Calculated properties

| Compound | Space group | System | expt. | Functional | Remark | Result |
|---|---|---|---|---|---|---|
| orthorhombic GeS | Pnma | - | band gap 1.59 eV (single crystal, room-temperature absorption) | HSE06@PBE | - | calculated band gap 1.69 eV |
| PdNi2 | P63/mmc | - | - | MEAM (force field) | - | bulk modulus 175 GPa |
| Ga3InP4 | R3m | - | - | DFT-LDA | - | ΔHf -0.35 eV per atom |
| ordered ZnS₀.₅Se₀.₅ | P3m1 | -0.75% axial strain in the [11-20] direction | - | GGA-PBE | without LO-TO splitting | highest optical phonon frequency at Γ 286 1/cm |